Task: estimate the PBE result for CoCuGeMn2Sn (P3m1, #156) (m/n superlattice, m = 2, n = 2).
Answer: density 8.169 g/cm³, mean distance to the nearest neighbour 2.533 Å, lattice constant a 4.254 Å, lattice constant c 10.99 Å, mean distance from Ge to its 11 nearest neighbours 2.652 Å and mean distance from Sn to its 11 nearest neighbours 2.772 Å

Task: estimate the rev-vdW-DF2 result for a 2D form of InSe.
Answer: ionization potential 6.20 eV

Q: What does AM05 give for AgAuO4Tl2 (P-6m2, #187) (remark: doubtful)?
A: The density of states within about 0.4 eV of the Fermi level is 0.166 states/eV per atom.

Task: estimate the PET-MAD-S 1.6+D3(BJ) (machine-learned potential) result for rock-salt SrSe (Fm-3m).
Answer: volume 30.3 Å³/atom
Measurements on it find a volume of 30.23 Å³/atom (diffraction).

Task: estimate the rev-vdW-DF2 result for a sheet of GeBi2Te4.
Answer: ionization potential 5.37 eV

Q: What does LDA give for CrV (P4/nmm, #129) (m/n superlattice, m = 2, n = 2)?
A: The density of states within about 0.4 eV of the Fermi level is 0.800 states/eV per atom.

Task: estimate the PBEsol result for CoGe2NiSi2 (R-3m, #166) (m/n superlattice, m = 4, n = 4).
Answer: formation energy -0.37 eV/atom

Q: What does PBE give for O4ScTa (Cmmm, #65)?
A: The density is 6.580 g/cm³, the mean distance to the nearest neighbour is 2.013 Å, the lattice constant a is 6.720 Å, the lattice constant b is 6.940 Å, the lattice constant c is 3.137 Å and the mean distance from Ta to its 6 nearest neighbours is 2.013 Å.